Task: estimate the DFT (PBEsol) result for hexagonal Be2 Hf1 (P6/mmm).
Answer: volume per atom 12.8 A^3/atom

Task: estimate the r2SCAN+rVV10+SOC result for rhombohedral ordered Sn0.375Si0.625 (R3m).
Answer: volume per atom 25.1 A^3/atom

Task: estimate the HSE06 hybrid DFT result for orthorhombic Ir3 Li3 Si2 Sn1 Ti3 (Imm2) ((100) in-plane biaxial strain of +0.75%).
Answer: volume per atom 13.9 A^3/atom

Q: What does PET-OMat-S (machine-learned potential) give for orthorhombic N1 O1 Sb1 (I212121)?
A: The volume per atom is 20.6 A^3/atom.

Q: What does MACE-MPA-0 (machine-learned potential) give for hexagonal Au1 Cu1 K2 Te2 (P-6m2)?
A: The volume per atom is 31.6 A^3/atom.

Task: estimate the DFT (PBEsol) result for BaAg2Sb4 (Fddd).
Answer: volume per atom 29.3 A^3/atom

Task: estimate the r2SCAN meta-GGA result for D019 Fe3Ga (P63/mmc).
Answer: volume per atom 12.2 A^3/atom
In experiments on Fe3Ga (Pm-3m), the volume is 12.45 Å³/atom (diffraction).

Q: What does HSE06 hybrid DFT give for Mn2CoZn (P4mm) (at 10 GPa) (remark: doubtful)?
A: The volume per atom is 13.6 A^3/atom.

Task: estimate the r2SCAN+rVV10 result for tetragonal Be1 Cu2 Ge1 Se4 (I-42m).
Answer: volume per atom 20.0 A^3/atom

Q: What does DFT (PBEsol) give for cubic Nb1 W1 (Fd-3m)?
A: The volume per atom is 16.4 A^3/atom.

Q: What does r2SCAN+rVV10 give for tetragonal C1 Co2 La1 Ni1 (P4/mmm)?
A: The volume per atom is 12.6 A^3/atom.

Task: estimate the r2SCAN meta-GGA result for ScSeH (P-6m2).
Answer: volume per atom 14.0 A^3/atom